Simulation summary

At the Vashishta (force field) level, zincblende indium phosphide (-0.75% [110] uniaxial strain) (remark: without LO-TO splitting) shows a maximum zone-center phonon frequency (no LO-TO splitting) of 323 1/cm. In experiments on unstrained InP (zincblende, F-43m), the highest zone-centre phonon is 308.2 cm⁻¹ (4.2 K, quoted from earlier work).
According to mBJ, tricalcium tungstate (Ca$_3$WO$_6$) [P2$_1$/c, no. 14] has a calculated smallest valence-to-conduction band gap at the same k-point of 4.338 eV.
According to PET-OMat-S (machine-learned potential), NiCuZn$_2$ [Pmmm, no. 47] (biaxially strained by +2.4% in the (010) plane, cell otherwise fixed) (remark: without LO-TO splitting) has a maximum zone-center phonon frequency (no LO-TO splitting) of 209 1/cm.
At the PET-OMat-S (machine-learned potential) level, tin carbide (SnC) [P6$_3$mc, no. 186] shows a V/N of 16.4 Å³ per atom.